Calculated properties

* GdBi2O4I (P4/mmm), at 4 GPa: GGA-PBEsol maximum site-projected spin moment 6.774 μ_B
* NbMo2WSe8 (Pmm2), +1.5% (010) biaxial strain, out-of-plane dimension fixed: DFT-LDA DOS near EF (about ±0.4 eV) 0.337 states/eV per atom
* WTiGe2 (Pmm2): PET-MAD-S 1.6 (machine-learned potential) bulk elastic modulus 149 GPa
* w-BN, +3% axial strain in the [11-20] direction: GGA-PBE calculated direct band gap 7.826 eV; vs lab value: BN (hexagonal (layered), P63/mmc): smallest direct gap = 6.42 eV (film, 300 K, photocurrent excitation spectroscopy)
* CoAg (P63/mmc): EAM (force field) G_VRH 49.56 GPa, VRH Young's modulus 133.9 GPa, elastic stiffness constant C11 227.0 GPa, elastic stiffness constant C12 129.3 GPa, elastic stiffness constant C13 100.3 GPa, elastic stiffness constant C33 231.7 GPa
* Si3Sn (P-4m2): GGA-PBE volume 23.9 Å3/atom
* Hf2Zr2C3P (R-3m): PET-MAD-S 1.6 (machine-learned potential) (remark: without LO-TO splitting) highest optical phonon frequency at Γ 603 cm⁻¹
* Zr5TiN6 (C2/m), +4.5% axial strain in the [001] direction: GGA-PBEsol volume 11.7 Å3/atom